Calculated properties

rutile-type MnF₂ / optB86b-vdW / isotropic shear modulus 26.8 GPa / isotropic Young's modulus 73.2 GPa / isotropic Poisson's ratio 0.366 / elastic constant C11 103 GPa / elastic constant C12 84.6 GPa / elastic constant C13 75.0 GPa [expt.: shear modulus = 31.65 GPa (rutile, 300 K, Hill average of single-crystal constants, pulse ultrasonic), Poisson's ratio = 0.349 (rutile, 293 K, Hill average of single-crystal constants, pulse ultrasonic), C11 = 101.9 GPa (295 K, average of earlier room-temperature measurements), C12 = 79.7 GPa (295 K, average of earlier room-temperature measurements), C13 = 70.9 GPa (295 K, average of earlier room-temperature measurements)]
monoclinic TlGaSe₂ (C2/c, No. 15) / HSE06+D3 (remark: D3 may have made this false; it relaxed far from the starting structure) / lattice constant a 10.814 Å / lattice constant b 10.723 Å / lattice constant c 15.969 Å / cell angle β 103.82 degrees [expt.: a = 10.772, b = 10.771, c = 15.636 Å (monoclinic layered, literature crystal structure, on the paper's own axes)]
rutile SnO₂ / r2SCAN+rVV10 (remark: without LO-TO splitting) / top optical phonon 772 cm⁻¹ [expt.: highest zone-centre phonon = 781 cm⁻¹ (Raman)]
cubic BN (F4̄3m, No. 216) / r2SCAN / energy of formation -1.30 eV per atom [expt.: formation enthalpy = -266.1 kJ/mol (cubic (c-BN), 298 K)]
zircon-type LuPO₄ (I4₁/amd, No. 141) / BLYP / bulk modulus 134 GPa [expt.: bulk modulus = 169.3 GPa (Hill average of elastic constants measured by Brillouin scattering)]
LiCaAlF6 (P-31c) / LDA / bulk modulus 82 GPa
B20 OsSi, at the r²SCAN equilibrium geometry / G₀W₀@r2SCAN / calculated least direct gap 0.99 eV [expt.: band gap = 0.34 eV (cubic FeSi type, 300 K)]
Ca2Ge (Pnma) / PBE+D3 / volume 26.8 Å³ per atom [expt.: Ca2Ge (P63mc): volume = 31.39 Å³/atom (diffraction)]